DFT results

Compound  Space group  Case  Functional  Remark  Result  measured
zinc-blende gallium antimonide  F4̄3m  -  PBE+D3(BJ)  -  ΔH_f -0.12 eV/atom  formation enthalpy -41.8 kJ/mol (298 K)
Co₂Ni₂Al₃In intermetallic  I4mm  -  RPBE  doubtful: it includes the strain energy of another functional's geometry  ΔH_f -0.36 eV/atom  -
Ba4F4BrClI2  I4mm  -  SevenNet-l3i5 (machine-learned potential)  -  compression modulus 23 GPa  -
SnSTe  P3m1  isolated sheet, 1 layer  r2SCAN+D3(BJ)  doubtful  work function Φ 4.84 eV  -
CSi5  P3m1  neutral Si vacancy (site 5 of 5), 24-atom cell, Si-rich  rev-vdW-DF2  -  formation energy 2.61 eV  -
Ga3AlAs3Sb  Amm2  Cd substituting for Al, 1 in 4  r²SCAN  -  cell length a 4.064 Å; b-axis lattice constant 8.237 Å; length of lattice vector c 11.71 Å; average of the 4 shortest interatomic distances from the doping site 2.632 Å; change in average atomic volume 1.033 %  -
ilmenite-type magnesium metastannate  R3̄  -  LDA  -  computed band gap 2.46 eV  MgSnO3 (phase not stated): optical gap 3.38 eV (film, direct allowed, spray-deposited from 1:1 Mg:Sn solution, annealed at 500 C, Tauc plot)
Zn₂SSe  P4̄m2  P substituting for Se, under -0.8% of biaxial strain in the (001) plane, 1 in 8  GGA-PBE  -  computed widest band gap in the vicinity of the Fermi level 1.573 eV; computed energy of the lowest unoccupied state relative to the highest occupied state 0.000 eV  -
Al₂CS  R3m  N substituting for C, 1 in 7  GGA-PBE  -  computed widest band gap in the vicinity of the Fermi level 1.060 eV; computed energy of the lowest unoccupied state relative to the highest occupied state 0.000 eV  -
Lu₄S₅O  C2  (100) facet, 19.6 Å film  r²SCAN  -  electron affinity χ 2.93 eV  -
Ga₄AsSb₃  Cm  (010) facet, 10.6 Å film  r²SCAN  -  specific surface energy 0.56 J/m2  -
barium manganese molybdenum oxide Ba₂MnMoO₆  Fm3̄m  N substituting for O, 16.7% N  SCAN  -  net μ_spin per cell 4 μ_B; highest spin magnetic moment among all atomic sites 3.523 μ_B  -
Bi₂OS₂  P4/nmm  -  PBE+D3(BJ)  -  cell length a 3.950 Å; length of lattice vector c 13.86 Å; mass per unit volume 7.651 g/cm³; average nearest-neighbour interatomic distance 2.508 Å; average spacing between adjacent layers 13.86 Å  a = 3.961, c = 13.808 Å (powder XRD)
MgGeP₂ (magnesium germanium phosphide)  I4̄2d  -  SevenNet-0 (machine-learned potential)  -  ΔH_f -0.33 eV/atom  -
gallium yttrium nitride Ga₃YN₄  P3m1  -  GGA-PBEsol  -  cell length a 3.307 Å; length of lattice vector c 10.86 Å  -
LuNi2B2C  I4/mmm  (100) surface, 6.9 Å film  GGA-PBE  -  specific surface energy 2.23 J/m2  -
BiTeCl (bismuth tellurochloride)  P6₃mc  isolated sheet, 1 layer  GLLB-SC  -  computed minimum direct energy gap 3.088 eV  bulk BiTeCl (polar hexagonal layered, P63mc): band gap 0.7 eV (optical spectroscopy)
CoFe intermetallic  Cmmm  (100) facet, 5.6 Å film  WC  -  net magnetization 2.27 μB/atom  -
indium aluminum nitride InAlN₂  P3m1  (112̄0) facet, 9.9 Å film  GGA-PBE  doubtful: it includes the strain energy of another functional's geometry  specific surface energy 1.35 J/m2  -
silicon-I  -  (110) facet, 5.8 Å film, hydrogen-capped  LDA  -  γ (relative to bulk and molecular H₂) 0.037 J/m2  -
Si₂CGe  P3m1  (112̄0) facet, 7.0 Å film  GGA-PBE  -  ionization potential (IP) 4.50 eV  -
scandium gallium aluminum nitride ScGa₂Al₃N₆  Cm  neutral missing N atom (site 2 of 6), 36-atom cell, from the pure elements  PET-OMat-S (machine-learned potential)  -  formation energy 3.38 eV  -
hafnium zirconium selenide HfZrSe₄  C2/m  isolated sheet, 2 layers  LDA  -  computed band gap 0.21 eV  -
Li₂MgPb intermetallic  P6₃/mmc  (0001) facet, 4.3 Å film  GGA-PBE  doubtful: it includes the strain energy of another functional's geometry  specific surface energy 0.41 J/m2  -